1. PdS2Cl2 (space group C2/m): rVV10 cell volume per atom 21.3 Å3/atom
2. Ga2O3 (space group Ia-3), at 6 GPa: GFN1-xTB (tight binding) cell volume per atom 10.3 Å3/atom [measured: Ga2O3 (C2/m) at ambient pressure: volume 10.44 Å³/atom (273 K, diffraction)]
3. ordered Mg₀.₇₅Zn₀.₂₅S (space group R3̄m): DFT (r2SCAN) unit-cell parameter a 3.657 Å, cell parameter along the c axis 35.78 Å, density 3.204 g cm⁻³, mean nearest-neighbor separation 2.577 Å
4. Cs3Au3P2 (space group R-3m), +2.25% uniaxial strain along [11-20], other dimensions held: hybrid DFT (HSE06) (remark: without LO-TO splitting) maximum zone-center phonon frequency (no LO-TO splitting) 295 cm⁻¹
5. AcScSeO6 (space group P312): r²SCAN+D3(BJ) formation enthalpy -2.50 eV per atom
6. BiNbO₄ (bismuth niobate) (space group P2/c): DFT (PBEsol) electron effective mass m* 1.05 m_e
7. PdIn₂ (space group I4/mcm): BLYP cell volume per atom 22.9 Å3/atom
8. InAl₂P₃ (space group I4̄m2), P = 6 GPa: hybrid DFT (HSE06) computed electronic band gap 2.14 eV
9. HfCuPd₃Zn (space group R3m), in the HfMn₃CuZn lattice: DFT (PBEsol) computed electronic band gap 0.00 eV
10. MgAg₂SiSe₄ (space group I4̄), in the MgAg₂SiS₄ lattice: HISS computed E_g (direct) 3.236 eV
11. K₄PdPtS₄ (space group Cm): hybrid DFT (HSE06) computed electronic band gap 2.04 eV
12. Sc₂SnSe (space group R3̄m): DFT (PBEsol) cell volume per atom 21.6 Å3/atom
13. CsTl₂I₃ (space group P3̄m1): DFT (PBEsol) (remark: without LO-TO splitting) maximum zone-center phonon frequency (no LO-TO splitting) 82 cm⁻¹
14. Nb2Ta (space group C2/m): r²SCAN+SOC formation enthalpy 0.00 eV per atom
15. LaPt₄Al₃ (space group R3̄m), (112̄0) biaxial strain, ε = +2.25%: hybrid DFT (HSE06) cell volume per atom 18.1 Å3/atom
16. Ni₂InSn (space group P6̄m2): DFT-LDA cell volume per atom 16.4 Å3/atom
17. TiMo₅Pt₂ (space group P4̄m2): PET-OMat-S (machine-learned potential) second-order elastic constant C44 50.71 GPa, ν_VRH 0.360, isotropic aggregate V_P 5.203 km/s, isotropic aggregate V_S 2.431 km/s, Debye temperature derived from elastic moduli 325.5 K
18. Cs₂NaLiSe₂ (space group P4̄m2): DFT (r2SCAN) harmonic mean of the directional hole effective masses 1.101 m_e
19. RbLi₂CuSe₂ (space group I4mm): hybrid DFT (HSE06) computed E_g (direct) 3.789 eV, median optical transition energy 6.638 eV
20. LaRu₂Sb₂ (space group I4/mmm): PET-OMat-S (machine-learned potential) second-order elastic constant C44 38.70 GPa, ν_VRH 0.310, isotropic aggregate V_P 4.260 km/s, isotropic aggregate V_S 2.237 km/s, Debye temperature derived from elastic moduli 264.7 K
21. Rb₂InBr₅ (space group P4/mmm): PBEsol+D3(BJ) electron effective mass m* 0.38 m_e
22. KNaMgTe2 (space group I-4m2): PET-OMat-S (machine-learned potential) second-order elastic constant C11 37.22 GPa, second-order elastic constant C12 8.09 GPa, second-order elastic constant C13 6.07 GPa, second-order elastic constant C33 30.04 GPa, second-order elastic constant C44 -1.35 GPa
23. CoGa₂Se₄ (space group I4̄2m): hybrid DFT (HSE06) formation enthalpy -0.74 eV per atom
24. PbZrP₂O₈ (space group P3̄m1): DFT (PBEsol) cell volume per atom 14.1 Å3/atom
25. HfNb2Ti3N6 (space group P312), on the lattice of HfNb2Mo3N6: DFT (r2SCAN) density of states N(E) averaged over approximately E_F ± 0.4 eV 0.501 states/eV per atom
26. KInO₂ (space group R3̄m): B3LYP (remark: without LO-TO splitting) maximum zone-center phonon frequency (no LO-TO splitting) 481 cm⁻¹
27. HfTi₄VN₆ (space group P4/mmm): DFT (PBEsol) (remark: without LO-TO splitting) maximum zone-center phonon frequency (no LO-TO splitting) 656 cm⁻¹
28. Ca₃GaAsO₃ (space group P6₃/mmc): r²SCAN+D4 cell volume per atom 20.0 Å3/atom
29. SnCl₃Br (space group Pmn2₁): HSE06+D3(BJ) lowest q = 0 optical phonon frequency ν_opt (minus sign if imaginary) 28.14 cm⁻¹
30. scheelite-type LuVO4 (space group I41/a): TPSSh computed electronic band gap 3.57 eV [measured: LuVO4 (I41/amd): band gap 3.8 eV (single crystal)]
31. CaLi2S2 (space group P-3m1): PBEsol on HSE06 bands + SOC one-third of the trace of the electron mobility tensor at 300 K 30.13 cm²/Vs, electron mobility perpendicular to the c axis at 300 K 40.44 cm²/Vs, μ_n (∥ c, T = 300 K) 9.505 cm²/Vs
32. ScIn₂Ga₂N₅ (space group Imm2): BEEF-vdW cell volume per atom 14.1 Å3/atom